First-principles data

molybdenum(IV) chloride (MoCl4) (C2/m) was studied in r²SCAN+rVV10, where its maximum atomic magnetic moment μ_max equals 0.63 μB, its magnetisation μ0M equals 0.10 T, its magnitude of the spin polarisation of the Fermi-level density of states equals 100 % and its FM stabilisation energy against the most favourable competing order equals 1 meV per magnetic atom.
Within PBE, Li2AlCrS4 (P-3m1) is found to have a maximum atomic magnetic moment μ_max of 2.56 μB, a magnetisation μ0M of 0.00 T and a FM stabilisation energy against the most favourable competing order of -38 meV per magnetic atom.
PaURh2 (F-43m) was studied in r²SCAN, where its maximum atomic magnetic moment μ_max equals 1.05 μB, its magnetisation μ0M equals 0.20 T, its magnitude of the spin polarisation of the Fermi-level density of states equals 56 % and its FM stabilisation energy against the most favourable competing order equals 9 meV per magnetic atom.
Lu2Co17 (P63/mmc) was studied in r²SCAN, where its maximum atomic magnetic moment μ_max equals 1.93 μB, its magnetisation μ0M equals 1.42 T, its magnitude of the spin polarisation of the Fermi-level density of states equals 65 % and its FM stabilisation energy against the most favourable competing order equals 89 meV per magnetic atom. Measurements on Lu2Co17 (P63/mmc) find a saturation magnetisation of 1.27 T (298 K).
Within r²SCAN, NaZr2TiF11 (C2/m) is found to have a maximum atomic magnetic moment μ_max of 1.32 μB.
Ca2MoCl6 (Pmm2) was studied in r²SCAN+rVV10, where its maximum atomic magnetic moment μ_max equals 0.71 μB and its magnetisation μ0M equals 0.00 T.
Within r²SCAN, CoTl8O (R-3m) is found to have a maximum atomic magnetic moment μ_max of 2.35 μB, a magnetisation μ0M of 0.00 T, a magnitude of the spin polarisation of the Fermi-level density of states of 0.0 % and a FM stabilisation energy against the most favourable competing order of -35 meV per magnetic atom.
LiCrVF6 (P-31c) was studied in r²SCAN+U, where its maximum atomic magnetic moment μ_max equals 2.52 μB, its magnetisation μ0M equals 0.73 T and its FM stabilisation energy against the most favourable competing order equals 7 meV per magnetic atom.
ScFeSi (Pnma) was studied in r²SCAN, where its maximum atomic magnetic moment μ_max equals 2.43 μB, its magnetisation μ0M equals 0.00 T, its magnitude of the spin polarisation of the Fermi-level density of states equals 0.0 % and its FM stabilisation energy against the most favourable competing order equals -40 meV per magnetic atom.
Within r²SCAN+rVV10, Li3LaFeN3 (R-3) is found to have a maximum atomic magnetic moment μ_max of 2.78 μB, a magnetisation μ0M of 0.00 T and a FM stabilisation energy against the most favourable competing order of -19 meV per magnetic atom.
Mn2NF (I-42d) was studied in r²SCAN+U, where its maximum atomic magnetic moment μ_max equals 3.82 μB, its magnetisation μ0M equals 0.00 T and its FM stabilisation energy against the most favourable competing order equals -236.3 meV per magnetic atom.
CoV2O6 (C2/m) was studied in r²SCAN+U, where its maximum atomic magnetic moment μ_max equals 2.48 μB, its magnetisation μ0M equals 0.00 T and its FM stabilisation energy against the most favourable competing order equals -13.6 meV per magnetic atom. As measured, CoV2O6 (P-1) has a saturation moment per atom of 0.3222 μB (powder, in a saturating field, 2 K, magnetisation isotherm).
CuPdF4 (C2/m) was studied in r²SCAN, where its maximum atomic magnetic moment μ_max equals 1.37 μB, its magnetisation μ0M equals 0.15 T and its FM stabilisation energy against the most favourable competing order equals -63 meV per magnetic atom.
Within r²SCAN, LiFe6Ge4 (R-3m) is found to have a maximum atomic magnetic moment μ_max of 2.58 μB, a magnetisation μ0M of 0.00 T, a magnitude of the spin polarisation of the Fermi-level density of states of 0.0 % and a FM stabilisation energy against the most favourable competing order of -30 meV per magnetic atom.
Within r²SCAN, YPt5 (P63mc) (remark: the magnetic order is undecided) is found to have a maximum atomic magnetic moment μ_max of 0.10 μB, a magnetisation μ0M of 0.05 T, a magnitude of the spin polarisation of the Fermi-level density of states of 4 % and a FM stabilisation energy against the most favourable competing order of 0.8 meV per magnetic atom.
bismuth iron oxide (BiFeO3) (P4mm) was studied in r²SCAN+U, where its maximum atomic magnetic moment μ_max equals 3.73 μB, its magnetisation μ0M equals 0.00 T and its FM stabilisation energy against the most favourable competing order equals -139 meV per magnetic atom. Experiment gives BiFeO3 (R3c) an ordered moment of 3.75 μB (for Fe). Experiment gives BiFeO3 (rhombohedral R3c) a saturation magnetisation of 0.0149 T (film, 298 K, weak ferromagnetism, maximum field 30 kOe, substrate contribution subtracted, magnetic hysteresis loop).
Within r²SCAN, GdRhC2 (Amm2) is found to have a maximum atomic magnetic moment μ_max of 6.97 μB, a magnetisation μ0M of 1.50 T, a magnitude of the spin polarisation of the Fermi-level density of states of 19 % and a FM stabilisation energy against the most favourable competing order of 4 meV per magnetic atom.
Within r²SCAN+U, MnTiO4 (Cmmm) is found to have a maximum atomic magnetic moment μ_max of 2.61 μB, a magnetisation μ0M of 0.00 T and a FM stabilisation energy against the most favourable competing order of -6 meV per magnetic atom.
Within r²SCAN, Na3Mn2O5 (P-1) is found to have a maximum atomic magnetic moment μ_max of 3.31 μB, a magnetisation μ0M of 0.00 T and a FM stabilisation energy against the most favourable competing order of -4 meV per magnetic atom.
Within r²SCAN, GdIr2Ge2 (I4/mmm) is found to have a maximum atomic magnetic moment μ_max of 7.12 μB, a magnetisation μ0M of 0.00 T, a magnitude of the spin polarisation of the Fermi-level density of states of 0.0 % and a FM stabilisation energy against the most favourable competing order of -24 meV per magnetic atom.
olivine-type Mn2SiS4 (Pnma) was studied in r²SCAN, where its maximum atomic magnetic moment μ_max equals 4.34 μB, its magnetisation μ0M equals 0.00 T and its FM stabilisation energy against the most favourable competing order equals -65 meV per magnetic atom.
Within r²SCAN+U, RbBaNiO3 (P21/m) is found to have a maximum atomic magnetic moment μ_max of 1.79 μB, a magnetisation μ0M of 0.00 T and a FM stabilisation energy against the most favourable competing order of -232 meV per magnetic atom.
Within r²SCAN, GdCuAs2 (P4/nmm) is found to have a maximum atomic magnetic moment μ_max of 7.04 μB, a magnetisation μ0M of 0.00 T, a magnitude of the spin polarisation of the Fermi-level density of states of 0.0 % and a FM stabilisation energy against the most favourable competing order of -4 meV per magnetic atom.
Within r²SCAN, ScMnP (P63mc) is found to have a maximum atomic magnetic moment μ_max of 3.26 μB, a magnetisation μ0M of 0.74 T, a magnitude of the spin polarisation of the Fermi-level density of states of 90 % and a FM stabilisation energy against the most favourable competing order of 20 meV per magnetic atom.